Simulation summary

| formula | space group | theory | result | measured |
|---|---|---|---|---|
| β-lithium orthotantalate | - | DFT-HSE06 | lattice constant a 8.499 Å; b lattice parameter 8.509 Å; c 9.273 Å; cell angle beta (conventional cell) 117.1 deg | a = 8.508, b = 8.516, c = 9.338 Å (diffraction, on the paper's own axes) |
| orthorhombic Ta₃W₁₃ | Amm2, No. 38 | DFT-r2SCAN | lattice constant a 6.375 Å; b lattice parameter 9.021 Å; c 9.029 Å | - |
| stannite Cu2CdSiTe4 | I-42m | DFT-r2SCAN | lattice constant a 6.150 Å; c 11.85 Å | a = 6.101 Å (tetragonal) |
| trigonal Pt₃Pd₂Zn₄ | P-3m1, No. 164 | DFT-r2SCAN | lattice constant a 4.283 Å; c 8.067 Å; D_calc 13.73 g/cc; mean nearest-neighbor separation 2.563 Å; smallest interatomic separation 2.532 Å | - |